DFT results

We ran r²SCAN on Ba2Au3GaGe4 [#115] and found that its computed band gap is 0.00 eV.
When C2H4CuN8O2 [P-1] is calculated with HSE, the computed band gap is 4.15 eV.
We ran HSE on MgIn2Te4 [#82] and found that its computed band gap is 2.03 eV.
We ran HSE on InGaSe3 [Cc] and found that its computed band gap is 1.76 eV.
When Ba2InPaS6 [P21/c] is calculated with r²SCAN+rVV10, the computed band gap is 2.00 eV.
When In5Se5Cl [#11] is calculated with HSE, the computed band gap is 1.40 eV.
We ran HSE on LaAu5Si2 [Immm] and found that its computed band gap is 0.00 eV.
We ran r²SCAN on ScPSe [#62] and found that its computed band gap is 0.00 eV.
When Cu3B6O12·H2O [Fdd2] is calculated with HSE, the computed band gap is 3.93 eV.
When K2Fe2O(C2O4)2Cl2·4H2O [#43] is calculated with HSE, the computed band gap is 3.81 eV.
In the lab, Ba2In2O5 (Ima2) shows an optical gap of 2.94 eV (at an unstated temperature, by diffuse reflectance spectroscopy, on a polycrystal). We ran HSE on Ba2In2O5 [P4/mmm] and found that its computed band gap is 1.45 eV.
We ran HSE on NiF3 [#12] and found that its computed band gap is 3.05 eV.